PBE+U run on NaCa2Co3O6 (Fmmm) finished: largest single-site spin moment (m_max) = 1.350 Bohr magnetons
DFT (PBE) run on PbVO2S (P4/mmm, #123), at 6 GPa finished: calculated E_g = 0.00 eV
DFT (PBE) run on B2NP (P3m1) finished: a = 2.897 angstrom, unit-cell parameter c = 4.871 angstrom, ρ = 3.124 g cm⁻³, nearest-neighbor distance averaged over all atoms = 1.700 angstrom
PBE+U run on Rb3K3NiO4 (P6_3mc, #186) finished: ΔH_f = -1.22 eV atom⁻¹
rev-vdW-DF2 run on alpha-Ti (P63/mmc) finished: V/N = 17.0 A^3/atom; vs observed: volume 17.66 Å³/atom (diffraction)
DFT-LDA run on NaNO2 (Imm2, #44), -2.4% biaxial strain in the (100) plane finished: V/N = 11.9 A^3/atom; vs observed: unstrained NaNO2 (Imm2): volume 13.92 Å³/atom (diffraction)
HSE03 run on TiSn2S6, sheet finished: calculated E_g = 1.21 eV
DFT (PBEsol) run on AgAuS (Cmcm, #63), +1.5% biaxial strain in the (001) plane finished: calculated E_g = 0.40 eV
DFT (r2SCAN) run on CoNi2Si6 (I4/mmm, #139), +1% biaxial strain in the (110) plane, other dimensions held finished: DOS within ~0.2 eV of E_F = 0.147 states/eV per atom
DFT (PBEsol) run on WSe3 (P6/mmm, #191) finished: V/N = 31.7 A^3/atom
DFT-LDA run on NaTaSeS (P-6m2, #187) finished: ρ = 7.237 g cm⁻³, nearest-neighbor distance averaged over all atoms = 2.588 angstrom, a = 3.402 angstrom, unit-cell parameter c = 14.42 angstrom, mean bond length between the Ta site and its 6 nearest neighbours = 2.529 angstrom
DFT (PBE) run on TaMoCN (P3m1, #156) finished: a = 2.934 angstrom, unit-cell parameter c = 5.784 angstrom, ρ = 11.66 g cm⁻³, nearest-neighbor distance averaged over all atoms = 2.199 angstrom